Calculated properties

Formula; Symmetry; Case; Theory; Remark; Result; expt.
MgSn; -; (100)-oriented film, approximately 11 Å thick, indexed in the ordered unit cell, with Ca on the outermost Mg sites; PBE+SOC; -; WF 2.1 eV; -
WMoS2Se2; #8; 2D form, 5-layer; HSE06@PBE; -; ionization potential (IP) 5.2 eV; -
ScAuSi; #187; -; PET-OMAD-S (machine-learned potential); -; ΔHf -0.8 eV/atom; -
ordered Hf0.25Zr0.75O2; #25; neutral interstitial zirconium, 24-site supercell; r2SCAN; -; "calculated largest energy gap near the Fermi level 2.530 eV; calculated E_gap (HOMO-LUMO) 0.919 eV"; -
Mg2Ga3AlO8; #44; neutral magnesium-site vacancy, 28-atom host supercell, chemical potentials taken from the elemental phases; PET-OMat-S (machine-learned potential); -; ΔEf 8.4 eV; -
RuPdGeSi; #4; -; PBEsol; -; volume 14 Å3/atom; -
Hf2SSe2Te; P3m1; -; optB88-vdW; -; density of electronic states g(E) within roughly 0.4 eV on either side of the Fermi level 0.389 states/eV per atom; -
(0 1 0) Ge3SSeTe surface; #8; 4.0 Å slab; PBE; -; "mean nearest-neighbor separation 2.536 Å; extent of the slab's atomic coordinates along the surface normal 2.752 Å; minimum nearest-neighbour distance 2.416 Å"; -
TiSnS4; #10; 2D form, 3-layer; PBE+D3(BJ); -; cleaving energy 0.4 J m-2; -
Te6O11Br2; #63; neutral interstitial oxygen, 38-atom host supercell, chemical potentials taken from the elemental phases; r2SCAN+D3(BJ); doubtful: it includes the strain energy of another functional's geometry; ΔEf 2.1 eV; -
PtIn2; Fm-3m; -; SevenNet-0 (machine-learned potential); -; volume 23 Å3/atom; volume = 21.48 Å³/atom (diffraction)
Mo4SSe3Te4; #156; neutral molybdenum on the selenium site (site 3 of 3), 48-site supercell; r2SCAN; -; "total magnetization of the cell 2 μ_B; largest local spin magnetic moment μ_spin 1.437 μ_B"; -
PdNiGeSi; P21; Pt substituting for Ni, 1 in 8; PBEsol; -; density of electronic states g(E) within roughly 0.4 eV on either side of the Fermi level 0.333 states/eV per atom; -
β-lead(II) oxide; #57; silver substitutional on lead, 1 out of 16; r2SCAN+rVV10; -; "lattice parameter a 5.907 Å; cell parameter along the b axis 5.554 Å; lattice parameter c 4.665 Å; average distance from the dopant site to its 4 nearest neighbors 2.195 Å; volumetric strain based on volume per atom -0.492 %"; -
Ge3Sn; P3m1; neutral Sn interstitial, 32-atom cell; PBE; -; maximum change in position of a host atom 2.813 Å; -
cobalt monosilicide; -; (001)-oriented film, t ≈ 9 Å, outermost Co atoms replaced with Ru; PBEsol; -; "mean nearest-neighbor separation 2.300 Å; vertical distance between the top and bottom atoms 7.649 Å; nearest-neighbour distance from a substitution site to the rest of the slab 2.352 Å"; -
Th8CdCu3; #89; -; r2SCAN; -; volume 26 Å3/atom; -
(11-20) BaPbH6 surface; #166; 7.2 Å slab; PBE+D3(BJ); -; ionization potential (IP) 4.8 eV; -
CsGeBr2Cl; Cm; (010) surface, 16.0 Å film; PBE; -; ionization potential (IP) 5.7 eV; -
Ti2V2Si3Ge; Fmm2; -; PBE; -; ΔHf -0.4 eV/atom; -
(1 1 0) L10 FeNi surface; #123; 5.2 Å slab; AM05; -; "density of electronic states g(E) within roughly 0.2 eV on either side of the Fermi level 0.964 states/eV per atom; spin polarization ratio near the Fermi energy -63.69 %; largest local spin magnetic moment μ_spin 2.912 μ_B"; -
dicopper antimonide; #129; neutral copper on the antimony site, supercell size: 24 atoms, chemical potential limit: Sb-rich; PBE+D3(BJ); doubtful: it includes the strain energy of another functional's geometry; ΔEf 1.3 eV; -
Pt3SeS5; #146; 2D form, 2-layer; PBE+D3(BJ); -; "mean nearest-neighbor separation 2.406 Å; vertical distance between the top and bottom atoms 7.433 Å; mean layer spacing 4.834 Å"; -
(11-20) PbSiC2 surface; #160; 5.1 Å slab; PBE+D3; doubtful: it includes the strain energy of another functional's geometry; E_surf 1.2 J m-2; -
(10-10) CoPd surface; #166; 3.9 Å slab; r2SCAN+rVV10; -; magnetic moment per atom 1.2 μ_B/atom; -
(11-20) wurtzite magnesium telluride surface; -; 13.7 Å slab; PET-MAD-S 1.6 (machine-learned potential); -; E_surf 0.3 J m-2; -
Cd2ZrTiO6; #146; -; PW91; doubtful: it includes the strain energy of another functional's geometry; ΔHf -2.3 eV/atom; -
NbWS2Te2; #187; phosphorus substitutional on sulfur, 25% P-doped; r2SCAN+rVV10; -; density of electronic states g(E) within roughly 0.4 eV on either side of the Fermi level 0.666 states/eV per atom; -
cuprite (cuprous oxide); -; magnesium substitutional on copper, 25% Mg-doped; PBE+U; doubtful; "total magnetization of the cell 0.000 μ_B; largest local spin magnetic moment μ_spin 0.000 μ_B"; -
4H-silicon carbide; -; nitrogen substitutional on carbon (site 2 of 2), 1 out of 16; LDA; doubtful; "total magnetization of the cell 0.066 μ_B; largest local spin magnetic moment μ_spin 0.008 μ_B"; -
(10-10) AuAg surface; #166; 6.8 Å slab; PBEsol; -; WF 4.9 eV; -
TiNb2TaC4; P2/m; neutral Ta vacancy, 32-atom cell; PBE; -; density of electronic states g(E) within roughly 0.4 eV on either side of the Fermi level 0.293 states/eV per atom; -